A (110) slab of BaTe (barium monotelluride) (around 10 angstroms thick, outermost barium swapped out for lead) was studied in GGA-PBE, where its calculated lowest direct bandgap equals 0.915 eV.
Within GGA-PBEsol, Mg3ZnO4 [#166] is found to have a formation energy of -2.5 eV atom⁻¹.
Within PET-OMat-S (machine-learned potential), a neutral Si vacancy (VSi) in Hf2Si (dihafnium silicide) [#140] (in the silicon-rich limit, using a cell of 24 atoms) is found to have a formation enthalpy of 3.3 eV.
In2ClI [C2/m] was studied in PET-OMat-S (machine-learned potential), where its bulk modulus B0 equals 10 GPa.
The neutral H interstitial (H_i) in wurtzite cadmium(II) telluride [#186] (in the tellurium-rich limit, using a cell of 36 atoms) was studied in PBE+D3(BJ) (remark: doubtful: it includes the strain energy of another functional's geometry), where its formation enthalpy equals 1.8 eV.
Si5Ge3 [Cm] was studied in GGA-PBEsol, where its alloy formation energy referenced to the C2/m phases of silicon and germanium equals 13.56 meV/atom.
Within GGA-PBE, a neutral As-on-Sb antisite (site 1 of 2) in Ga4AsSb3 [Amm2] (32-atom cell) is found to have an average outward relaxation of the first-neighbor shell around the defect of -0.126 Å and a maximum host-atom displacement of 0.130 Å.
Within DFT-LDA, a neutral N vacancy (VN) in γ-trigermanium tetranitride (in the germanium-rich limit, using a cell of 28 atoms) (remark: doubtful: it includes the strain energy of another functional's geometry) is found to have a formation enthalpy of 2.3 eV.
Within LAK, a (0001) slab of SiO2 (silicon(IV) oxide) (ca. 7 Å thick) is found to have a conduction band minimum below the vacuum level of 4.7 eV.
Within r2SCAN meta-GGA, Al7P2As5 [#160] is found to have a cell length a of 3.974 Å and a cell length c of 68.14 Å.
Within HSE06@PBE, PtZnO2 [#129] is found to have a calculated energy gap of 2.1 eV.
In the lab, ZnS (F-43m) shows a volume of 19.78 Å³/atom (diffraction). Within PET-MAD-S 1.6 (machine-learned potential), zinc-blende ZnS [F-43m] is found to have a cell volume per atom of 20 Å³/atom.
columbite titanium(IV) oxide(001) surface (t_film = 9.8 Å) was studied in GGA-PBEsol, where its mean nearest-neighbour (NN) spacing equals 1.827 Å, its film thickness measured between the outermost atomic centers equals 8.911 Å and its shortest interatomic distance equals 1.806 Å.
Within GGA-PBE, MgTiAgTl(110) surface [#216] (t_film = 12.0 Å) is found to have an electron work function of 4.1 eV.
Within GGA-PBEsol, a (111) film of Ru (about 11 Å thick) is found to have a near-Fermi-level density of states (DOS, window half-width ≈ 0.2 eV) of 1.243 states/eV per atom.
Within PBE+D3, K4ZnP2(11-20) surface [#166] (t_film = 14.2 Å) is found to have a conduction band minimum below the vacuum level of 2.3 eV.
Within revPBE, neutral antisite Si on the C sublattice (SiC) in SiC (carborundum) [#194] (in the silicon-rich limit, using a cell of 36 atoms) (remark: doubtful: it includes the strain energy of another functional's geometry) is found to have a formation enthalpy of 6.3 eV.
Within GGA-PBE, Cd2HgS2Se(010) surface [#8] (t_film = 6.2 Å) (remark: doubtful: it includes the strain energy of another functional's geometry) is found to have a γ_surf of 0.3 J m⁻².
Within r2SCAN meta-GGA, Na3LiNb4O12 [C2] is found to have a mean interatomic distance between lithium and its 4 nearest neighbouring atoms of 2.005 Å and a mean interatomic distance between sodium and its 4 nearest neighbouring atoms of 2.325 Å.
In experiments on undoped AlN (wurtzite, P63mc), the band gap is 6.2 eV (300 K, direct). A neutral N vacancy (VN) in wurtzite aluminium nitride ((0001)-oriented, in-plane biaxial strain of +2.4%, supercell size 48 atoms) was studied in GGA-PBEsol, where its calculated largest energy gap near the Fermi level equals 2.953 eV and its calculated E_LUMO − E_HOMO equals 0.000 eV.
Within r2SCAN+D3(BJ), Bi5SbTe9 [#8] is found to have a cell length a of 21.08 Å, a cell length b of 4.370 Å, a cell length c of 14.55 Å, a D_calc of 7.395 g/cm^3, a mean nearest-neighbour (NN) spacing of 3.074 Å and a conventional unit-cell parameter β of 129.1 degrees.
When undoped CdAs2 (tetragonal, I4122) is measured, the band gap is 1.0 eV. Within r2SCAN meta-GGA, In substituting for Cd in CdAs2 [I4122] (1 in 8) is found to have a calculated largest energy gap near the Fermi level of 0.330 eV and a calculated E_LUMO − E_HOMO of 0.000 eV.
The (100) surface of Li2Au5 [C2/m] (14.0 Å film) was studied in GGA-PBE, where its calculated energy gap equals 0.0 eV.
PdCu3 [R-3m] (under -1% of biaxial strain in the (111) plane) was studied in GGA-PBEsol, where its near-Fermi-level density of states (DOS, window half-width ≈ 0.4 eV) equals 0.372 states/eV per atom.
YSc2N3(010) surface [#71] (t_film = 9.3 Å) was studied in SevenNet-0 (machine-learned potential), where its γ_surf equals 1.1 J m⁻².
When bulk TlI (Cmcm) is measured, the band gap is 2.8 eV. A two-dimensional (2D) nanosheet of orthorhombic thallium monoiodide (number of layers: 2) was studied in DFT-LDA, where its calculated energy gap equals 2.2 eV.
BaPbTi2O6 [#107] was studied in PBE+U, where its cell volume per atom equals 13 Å³/atom.
Neutral antisite Al on the In sublattice (AlIn) (site 2 of 4) in In4AlP3Sb2 [#8] (simulation box of 30 atoms) was studied in GGA-PBEsol, where its average outward relaxation of the first-neighbor shell around the defect equals -0.133 Å and its maximum host-atom displacement equals 0.152 Å.
Within GGA-PBE, Mo on the Ta site (MoTa) in Ta2O5 (ditantalum pentoxide) [#65] (substituted fraction x = 1/8) is found to have a substitution energy of 3.5 eV.
The (100) surface of Al5P4As [I-4] (13.1 Å film) was studied in HSE06@PBE, where its ionization potential equals 5.5 eV.
ullmannite-type PdSbS(001) surface (t_film = 6.3 Å) was studied in PET-OMAD-S (machine-learned potential), where its γ_surf equals 0.6 J m⁻².
When WO3 (P21/c) is measured, the electron affinity is 6.4 eV. Within GGA-PBE, hexagonal tungstia(11-20) surface [#191] (t_film = 12.3 Å) is found to have a conduction band minimum below the vacuum level of 6.3 eV.